Computed values

With LAK, we obtain for the vanadium titanium rhenium sulfide V₂TiReS₈ [Pmm2, No. 25] (remark: doubtful: it includes the strain energy of another functional's geometry) a formation energy from the elements of -0.98 eV atom⁻¹.
Calculations on the Sr-Mg-La compound SrMgLa₂ [Fm3̄m, No. 225] with HSE06 hybrid DFT yield a compression modulus of 26 GPa.
With BEEF-vdW, we obtain for 3C-AlN a volume per atom of 10.7 A^3/atom. Experimentally, AlN (P63mc) has a volume of 10.43 Å³/atom (diffraction).
Calculations on Ba3SiSe5 [I4/mcm] with MACE-MPA-0 (machine-learned potential) (remark: without LO-TO splitting) yield a top zone-centre optical mode of 429 cm^-1.
With DFT (PBEsol), we obtain for Lu₃ScS₃O₄ [Amm2, No. 38] a theoretical bandgap of 1.73 eV.
With DFT (PBEsol), we obtain for TaRe [Pm-3m] (remark: without LO-TO splitting) a top zone-centre optical mode of 170 cm^-1.
With PET-OMAD-S (machine-learned potential), we obtain for the barium palladium tin silicide BaPdSnSi₂ [I4mm, No. 107] a G_Hill of 34.86 GPa, a VRH-averaged elastic modulus E of 90.36 GPa, a c11 of 112.9 GPa, a c12 of 58.51 GPa, a c13 of 53.21 GPa and a c33 of 108.9 GPa.
With DFT (PBEsol), we obtain for ilmenite-type LiNbO₃ (remark: without LO-TO splitting) a top zone-centre optical mode of 774 cm^-1. When LiNbO3 (R-3) is measured, the highest zone-centre phonon is 738 cm⁻¹ (powder, Raman scattering).
With r2SCAN meta-GGA, we obtain for CdGaSbTe [R3m, No. 160] (remark: doubtful: the gap is so narrow that the bands may be inverted) a m_h* (harmonic average over directions) of 0.055 m₀.
Calculations on the titanium chromium carbide TiCrC [P4/nmm, No. 129] with r2SCAN meta-GGA yield a volume per atom of 10.8 A^3/atom.
Calculations on the sodium lithium tantalum sulfide Na₂LiTaS₄ [P4̄2m, No. 111] (-1% [100] uniaxial strain) with DFT (PBEsol) yield a volume per atom of 35.3 A^3/atom.
Calculations on the hafnium tin platinum sulfide HfSnPtS₆ [P3m1, No. 156] with r2SCAN+rVV10 (remark: without LO-TO splitting) yield a top zone-centre optical mode of 367 cm^-1.
Calculations on the iron nickel sulfide FeNi₂S₄ [C2/m, No. 12] with optB86b-vdW yield a DOS near E_F (about ±0.2 eV) of 0.722 states/eV per atom, a near-E_F spin polarization of -19.45 % and a maximum local spin moment of 2.365 Bohr magnetons.
Calculations on Pd₄SiGe₃ [Pmm2, No. 25] with DFT-LDA yield a volume per atom of 18.9 A^3/atom.
Calculations on the rubidium sodium cadmium sulfide RbNaCdS₂ [I4̄m2, No. 119] with DFT (PBEsol) yield a theoretical direct band gap of 1.500 eV.
Calculations on BeAl₂SiAs₄ [I4̄2m, No. 121] with r2SCAN meta-GGA yield a minimum optical phonon frequency ω_min at the Γ point (imaginary modes negative) of 116.0 cm^-1, a direction-averaged optical dielectric constant of 8.941 and a static refractive index n(0) averaged over directions of 2.990.
With DFT-LDA, we obtain for Bi4Se2S [R-3m] (at 4.5 GPa) (remark: without LO-TO splitting) a top zone-centre optical mode of 227 cm^-1.
With vdW-DF3-opt1, we obtain for Sb₂SeTe₂ [C2/m, No. 12] a theoretical bandgap of 0.00 eV. Experiment gives Sb2SeTe2 (alloy, R-3m) a band gap of 0.38 eV (4.2 K, infrared transmission).
Calculations on CV₂ [P3̄m1, No. 164] (+1.2% [112̄0] uniaxial strain) with r2SCAN meta-GGA yield a cell parameter a of 2.867 Å, a c-axis lattice parameter of 4.484 Å, a density ρ of 5.886 g cm⁻³, a mean nearest-neighbour (NN) spacing of 1.992 Å, a d_min(V–first shell) of 1.992 Å and a maximum first-shell bond length around vanadium of 2.031 Å. Measurements on unstrained CV2 (Mo2C type, P-3m1) find a density of 5.75 g/cm³ (x-ray). Measurements on unstrained CV2 (Mo2C type, pseudohexagonal, P-3m1) find a = 2.906, c = 4.597 Å.
Calculations on the yttrium scandium indium nitride Y₂ScInN₄ [Cmmm, No. 65] with HLE17 yield a CBM effective mass of 0.34 m₀.
With r2SCAN meta-GGA, we obtain for the magnesium cadmium telluride MgCd₄Te₅ [I4̄m2, No. 119] a density ρ of 5.283 g cm⁻³, a mean nearest-neighbour (NN) spacing of 2.826 Å, a cell parameter a of 4.633 Å, a c-axis lattice parameter of 32.57 Å and an average of the 4 shortest interatomic distances from the Te site of 2.832 Å.
With r2SCAN+SOC, we obtain for the scandium bismuth selenide Sc₃Bi₂Se [Immm, No. 71] a volume per atom of 24.8 A^3/atom.
With HSE06 hybrid DFT, we obtain for C38-type MnAlGe a DOS near E_F (about ±0.2 eV) of 0.261 states/eV per atom, a near-E_F spin polarization of -12.40 % and a maximum local spin moment of 3.846 Bohr magnetons. Experimentally, MnAlGe (P4/nmm) has an ordered moment of 1.4 μB (powder, for Mn, neutron diffraction).
Calculations on Sr2SnI6 [C2/m] (-1.5% biaxial strain in the (001) plane) with r2SCAN+D3(BJ) yield an elastic strain energy of 1.426 meV/atom and a direction-averaged in-plane stress σ_ip (positive for tension) of -0.345 GPa.